Computed values

When Cs₂YScTe₄ [P-3m1] is calculated with LDA, the CBM effective mass is 0.61 m0.

We ran optB88-vdW on Cs₆H₄ClF [C2/m] and found that its CBM effective mass is 0.51 m0.

We ran SCAN+rVV10 on Al₅GaP₅As [Pmm2] and found that its CBM effective mass is 0.32 m0.

When GeHfO3 [Pm-3m] (at 3 GPa) is calculated with BLYP, the CBM effective mass is 0.29 m0.

When ordered Sb₂S₀.₅Se₁.₅Te [R3m] (under biaxial strain of -3% in the (0001) plane, other dimensions fixed) is calculated with HSE06+D3, the CBM effective mass is 0.22 m0.

We ran r2SCAN on TlNiAlF₆ [P312] ((0001) in-plane biaxial strain of +2.4%) and found that its CBM effective mass is 5.49 m0.

We ran HSE06+D3 on C7H8Se [P21] (remark: doubtful) and found that its CBM effective mass is 1.54 m0.

Measurements on Bi2S3 (Pnma) find an electron mass of 0.76 m_e (polycrystal, 3.4e+19 carriers per cm³, 295 K). When orthorhombic bismuth sulfide is calculated with rev-vdW-DF2, the CBM effective mass is 0.51 m0.

We ran rev-vdW-DF2 on C₁₀H₁₅N₃O₈ [P1] (remark: doubtful) and found that its CBM effective mass is 4.23 m0.

When rocksaline MgMoN₂ (ε_[11-20] = +1%, uniaxial) is calculated with r2SCAN, the CBM effective mass is 0.60 m0.

We ran GLLB-SC on BeZn3S4 [P-43m] and found that its CBM effective mass is 0.25 m0.

When C₂₂H₁₂S₄ [P-1] (under 2 GPa pressure) is calculated with SCC-DFTB+LJ (tight binding) (remark: doubtful), the CBM effective mass is 3.19 m0.